Simulation summary

With r2SCAN, we obtain for KAu2Zn2Ga (Cmmm, orthorhombic) a density of 8.66 g/cm3, a cohesive energy (E_coh) of 2.46 eV/atom and a density of states at the Fermi level of 0.39 per eV per atom.
With r2SCAN+rVV10, we obtain for KAg2SbS4 (I-42m, tetragonal) a magnetic moment per atom of 0.00 Bohr magnetons per atom.
With PBE, we obtain for Cs2LiSbS4 (Fddd, orthorhombic) a density of 3.12 g/cm3 and a cohesive energy (E_coh) of 3.14 eV/atom.
With r2SCAN, we obtain for Na2CoFe2O5 (P2_1, monoclinic) a maximum atomic magnetic moment μ_max of 3.52 μ_B and an energy of the lowest non-ferromagnetic order relative to the ferromagnetic state of -279 meV per magnetic atom.
Calculations on K4Ra2SnAs4 (Cc, monoclinic) with r2SCAN yield a density of 4.25 g/cm3, an energy relative to the most stable decomposition products of -36 meV per atom and a cohesive energy (E_coh) of 2.73 eV/atom.
Calculations on BaZnSb2 (P4/nmm, tetragonal) with r2SCAN yield a heat of formation of -0.75 eV/atom.
Calculations on LiCoH3 (Pm-3m, cubic) with r2SCAN yield a magnetic moment per atom of 0.20 Bohr magnetons per atom.
Calculations on Mo3Se2I2 (P-1) (no spin) with r2SCAN yield a theoretical lowest direct bandgap of 1.23 eV.
Calculations on Ba2ThO4 (Pbam) (gap: HSE06) with the Bethe-Salpeter equation (on r2SCAN's bands, from HSE06's gap) yield a first optically allowed excitonic transition energy (using the HSE06 bandgap) of 4.38 eV.
With PBEsol+DMFT at 600 K, paramagnetic, we obtain for ZnCr2Se4 (P6_3mc, hexagonal) (double counting: following, kelvin: 600) a DMFT band gap in the paramagnetic phase of 0.9 eV, a largest persistent on-site moment along one axis in the paramagnetic DMFT solution of 3.3 μ_B and a max. local √⟨m_z²⟩ (DMFT) of 3.45 μ_B. When ZnCr2Se4 (Fd-3m) is measured, the band gap is 1.3 eV (295 K, optical).
With HSE06, we obtain for Zn2FeO3 (Cmc21) a magnetic moment per atom of 0.00 Bohr magnetons per atom.
With r2SCAN, we obtain for Sr3Sc2O5Cl2 (I4/mmm, tetragonal) a magnetic moment per atom of 0.00 Bohr magnetons per atom.